DFT results

HISS predicts that rhombohedral Br6 In2 Rb1 Y1 (space group R3) has a calculated band gap of 3.99 eV.
HSE predicts that cubic Co1 Ru1 Sc1 Zr1 (space group F-43m) (using the ScZrRuIr cell parameters) has a calculated band gap of 0.00 eV.
GGA-PBEsol predicts that TiRhNi2 (space group I4/mmm) (on the lattice of TiRhCu2) has a calculated band gap of 0.00 eV.
GW (G0W0 from HSE06) gives hexagonal Se2 Sn1 Zn1 (space group P6_3mc) a calculated band gap of 0.97 eV.
HSE gives CdAs2PbO6 (space group R3) (on the lattice of CdSb2PbO6) a calculated band gap of 2.01 eV.
HISS gives trigonal Nb1 S1 Se3 W1 (space group P3m1) (at 4 gigapascals) a calculated band gap of 0.00 eV.
GGA-PBEsol predicts that RhAl3S6 (space group R-3) has a calculated band gap of 0.98 eV.
SCAN predicts that cubic Mn1 Rh1 Si1 Ti1 (space group F-43m) has a calculated band gap of 0.77 eV.
vdW-DF-C09 gives monoclinic Au2 Cu1 (space group C2/m) (remark: doubtful: it relaxed to a cell whose proportions differ from the given one's by over 8%) a calculated band gap of 0.00 eV.
HSE predicts that rhombohedral Cd2 Pb2 S5 Sn1 (space group R3m) has a calculated band gap of 1.08 eV.
HISS predicts that rhombohedral Al3 N7 Sc4 (space group R3m) has a calculated band gap of 1.93 eV.
SCAN gives InGaBP3 (space group P3m1) (+1% biaxial strain in the (0001) plane, other dimensions held) a calculated band gap of 0.43 eV.
HSE predicts that Pt (ε_[001] = +2%, uniaxial) has a calculated band gap of 0.00 eV. In experiments on unstrained Pt (Fm-3m), the band gap is 0 eV (a metal, no gap).
AM05 gives cubic Ag3 Hf1 Na1 S4 (space group P-43m) (strained +1.12% in shear between [001] and [110]) a calculated band gap of 1.33 eV.
LAK gives tetragonal B2 C2 La1 (space group I4/mcm) (using the YB2C2 cell parameters) a calculated band gap of 0.00 eV.
HLE16 predicts that monoclinic Cs2 Li2 O4 Th1 (space group C2/m) has a calculated band gap of 3.77 eV.
HSE predicts that rhombohedral Mg2 Nb1 O6 Sc1 (space group R3) has a calculated band gap of 5.40 eV.
DFT-LDA gives trigonal S5 Se1 Sn2 Zr1 (space group P3m1) a calculated band gap of 0.42 eV.
HSE predicts that tetragonal Ag1 Cu1 Mg1 Se4 Si1 (space group I-4) has a calculated band gap of 1.88 eV.
r2SCAN-L predicts that cubic Ru4 Ti3 V1 (space group Im-3m) has a calculated band gap of 0.00 eV.
DSH gives Al1 Sb1 (strained +0.75% in shear between [110] and [001]) a calculated band gap of 1.83 eV. When unstrained Al1 Sb1 (F-43m) is measured, the band gap is 1.6 eV (300 K).
DD-r2SCANH gives CdN6 (space group C2) (+1.2% uniaxial strain along [100]) a calculated band gap of 4.85 eV.
HISS gives hexagonal I1 Na1 O3 (space group P6_3) a calculated band gap of 6.12 eV.
HSE predicts that cubic Hf1 In3 N4 (space group Pm-3m) has a calculated band gap of 0.00 eV.
HSE gives monoclinic Ba2 Er2 O5 (space group C2/m) (+1.5% biaxial strain parallel to (010)) a calculated band gap of 4.64 eV.
HSE predicts that tetragonal ordered Ga0.5Al0.5N (space group P4/mmm) has a calculated band gap of 2.55 eV.
DSH predicts that Ba2BiTaO6 (space group R-3) has a calculated band gap of 4.33 eV. Experiment gives Ba2BiTaO6 (R-3) a band gap of 3.2 eV (film, 40 nm, optical absorption).
optB88-vdW predicts that monoclinic Bi2 O7 Te2 (space group C2/m) (+2% [100] uniaxial strain, lateral dimensions fixed) has a calculated band gap of 2.63 eV.
HSE predicts that tetragonal Ba1 Mn2 O1 Sb2 (space group P4/mmm) has a calculated band gap of 0.00 eV.
MN15 gives MgCdHg4Te6 (space group P3m1) a calculated band gap of 1.27 eV.
GLLB-SC predicts that tetragonal Al1 B3 N4 (space group P-4m2) (at 6 gigapascals) has a calculated band gap of 5.63 eV.
r²SCAN predicts that monoclinic Cd1 K2 S4 Sn1 (space group C2) (ε_[010] = -0.8%, uniaxial) has a calculated band gap of 2.40 eV. In experiments on unstrained Cd1 K2 S4 Sn1 (monoclinic), the band gap is 2.2 eV.